First-principles data

Compound, Symmetry, Case, Functional, Remark, Result, experiment
Pb7SeTe6, "C2/m, no. 12", biaxially strained by +1.6% in the (001) plane, DFT-PBEsol, -, mean atomic volume 33.3 A^3/atom, -
α-zirconium, "P63/mmc, no. 194", -, DFT-PBEsol, -, cell parameter a 3.182 Å; unit-cell edge length c 5.125 Å; mass per unit volume 6.741 g/cc; avg. NN distance rNN 3.153 Å, "a = 3.232, c = 5.147 Å (alpha, close-packed hexagonal), density 6.506 g/cm³ (hexagonal, 293 K)"
RuCo2NiSi8, "R3m, no. 160", -, DFT-PBE, -, cell parameter a 3.808 Å; unit-cell edge length c 38.67 Å; mass per unit volume 5.153 g/cc; avg. NN distance rNN 2.317 Å; shortest Si–neighbor distance in the first coordination shell 2.257 Å; longest center-to-vertex distance in the Si coordination polyhedron 2.750 Å, -
CdInGaO4, Imma, -0.75% biaxial strain in the (100) plane, DFT-PBE, -, mean atomic volume 13.1 A^3/atom, -
KInSe2, "I-42d, no. 122", -, MACE-MPA-0 (machine-learned potential), -, formation energy per atom -0.90 eV atom⁻¹, -
ScAlO3 (scandium orthoaluminate), "Cm, no. 8", biaxially strained by +1% in the (100) plane, SevenNet-l3i5+D3(BJ) (machine-learned potential), -, energy difference ΔE with respect to the unstrained lattice 0.908 meV/atom; avg. in-plane stress (+ = tension) 1.315 GPa, -
K3Ca2SbO6, "Fddd, no. 70", -, PET-OMat-S (machine-learned potential), -, mean atomic volume 15.4 A^3/atom, -
Sb4S3Se3, "Pmc21, no. 26", [001] axis strained uniaxially by +2.4%, HSE06@PBE, "doubtful: the step to a band edge, which was taken from another method's bands, may not hold here", calculated minimum direct band gap 1.408 eV, "Sb4S3Se3 (alloy, Pnma): band gap 1.33 eV (nanostructure, optical absorption)"
NbIr, Pmma, -, DFT-PBEsol, -, formation energy per atom -0.50 eV atom⁻¹, -
GaScB2N4, Cm, -, DFT-PBEsol, -, mean Sc-site bond distance (CN = 4) 2.007 Å, -
Mo2SSe3, "P-6m2, no. 187", biaxially strained by -0.5% in the (0001) plane, PBE+D3(BJ), -, conduction-band effective mass 0.64 m_0, -
TaNbSi2, R-3m, at 10 GPa, PET-MAD-S 1.6 (machine-learned potential), -, mean atomic volume 15.8 A^3/atom, -
MgLaYO4, "I4mm, no. 107", -, DFT (r2SCAN), doubtful, harmonic average of the effective mass of holes over crystal directions 1.714 m_0, -
In5AlAs6, "Cm, no. 8", [100] axis strained uniaxially by -3%, DFT-PBE, -, mean atomic volume 28.1 A^3/atom, -
In2Al3NP4, "Cm, no. 8", biaxially strained by +1% in the (010) plane, GFN1-xTB (tight binding), -, mean atomic volume 21.5 A^3/atom, -
AuInO2, "P3m1, no. 156", -, MACE-MPA-0 (machine-learned potential), -, formation energy per atom -0.61 eV atom⁻¹, -